hafnium zirconate (HfZrO4) (space group P-4m2) by DFT (r2SCAN) -> calculated bandgap 4.84 eV
Mo3SSe3Te2, two-dimensional (2D) nanosheet by HSE06@PBE -> calculated bandgap 1.94 eV
AlB3N2As2 (space group Pmm2) by DFT (r2SCAN) -> calculated bandgap 0.58 eV
HfSTe (space group R3m) by PBE+D3(BJ) -> calculated bandgap 0.00 eV
tantalum(V) oxide (Ta2O5) (space group Pmmn), +0.75% uniaxial strain parallel to [010] by HSE06@PBE -> calculated bandgap 4.08 eV [measured: unstrained Ta2O5 (phase not stated): band gap = 4.2 eV (300 K)]
WZ aluminium arsenide by GW (G0W0 from PBE) -> calculated bandgap 2.33 eV [measured: AlAs (phase not stated): band gap = 2.22 eV (77 K, indirect)]
wurtzite GaN (space group P63mc), +0.8% biaxial strain in the (11-20) plane by PBE0@PBE -> calculated bandgap 3.70 eV [measured: unstrained GaN (wurtzite, P63mc): band gap = 3.3 eV]
antifluorite lithium sulphide, (110) in-plane biaxial strain of +3.6%, no out-of-plane cell relaxation by revPBE+D3(BJ) -> calculated bandgap 3.71 eV
PbPdCo2O4 (space group P2/m) by DFT (r2SCAN) -> calculated bandgap 0.00 eV
Mo2SSe2Te (space group P3m1), ε = -2.25% along [0001], all other strain components zero by TASK -> calculated bandgap 0.34 eV
BaLiAgGeSe4 (space group I-4), +3% uniaxial strain parallel to [001] by HSE06@PBE -> calculated bandgap 1.57 eV
B6N5As (space group R32), P = 4.5 GPa by DFT (r2SCAN) -> calculated bandgap 1.92 eV
RbNaCO3 (space group P3m1) by revPBE+D3(BJ) -> calculated bandgap 3.29 eV
Zn2CdPb (space group F-43m) by revPBE -> calculated bandgap 0.00 eV
AuMn2CoO4 (space group Pmmm) by DFT (LDA) -> calculated bandgap 0.00 eV
SnSSe, two-dimensional (2D) nanosheet by hybrid DFT (HSE06) -> calculated bandgap 1.66 eV
InSb (space group F-43m), on the lattice of GaSb by PBE+D3 -> calculated bandgap 0.87 eV [measured: unstrained InSb (ZnS type, F-43m): band gap = 0.17 eV (298 K)]
rock-salt YN (space group Fm-3m), +0.8% uniaxial strain along [110] by GW (G0W0 from PBE) -> calculated bandgap 0.51 eV [measured: unstrained YN (Fm-3m): band gap = 1.5 eV]
CdZn2O3 (space group P3m1) by DFT (r2SCAN) (remark: doubtful: the gap is so narrow that the bands may be crossed or inverted) -> calculated bandgap 0.14 eV
NbW2 (space group Fmmm), (001) biaxial strain, ε = +1.6% by DFT (PBE) -> calculated bandgap 0.00 eV
TaWS4 (space group P-6m2), (0001) biaxial strain, ε = -2% by DFT (r2SCAN) -> calculated bandgap 0.00 eV
NaScSe2 (space group R-3m) by DFT (PBEsol) -> calculated bandgap 1.16 eV
Ru4GeSi3 (space group R3) by DFT (PBE) -> calculated bandgap 0.18 eV
Ni4SiGe3 (space group Pm), +3.6% shear strain between [001] and [100] by DFT (PBE) -> calculated bandgap 0.00 eV
Sc2GeSiO7 (space group Cm) by MS2 -> calculated bandgap 4.97 eV
AlB2N3 (space group Amm2) by DFT (LDA) -> calculated bandgap 3.13 eV
ZrMoCS (space group P-6m2), +1% biaxial strain in the (0001) plane by DFT (LDA) -> calculated bandgap 0.00 eV
14H-SiC (space group P3m1) by DFT (PBE) -> calculated bandgap 1.81 eV [measured: SiC (hexagonal, c = 1.5117 nm, P63mc): band gap = 2.86 eV (300 K)]
TaMoS4 (space group P-6m2), (0001) biaxial strain, ε = +0.75% by rev-vdW-DF2 -> calculated bandgap 0.00 eV
GeSi2N4 (space group Pm), +2% uniaxial strain along [010] by optB88-vdW -> calculated bandgap 3.65 eV
CuAu-ordered GaInP2 (space group P-4m2) by revPBE+D3(BJ) -> calculated bandgap 1.05 eV [measured: Ga0.5In0.5P (alloy, F-43m): band gap = 1.9 eV (298 K, direct, random alloy (disordered Ga/In))]
Ba3In2O6 (space group I4/mmm) by DFT (LDA) -> calculated bandgap 0.95 eV [measured: band gap = 2.8 eV (tetragonal, powder)]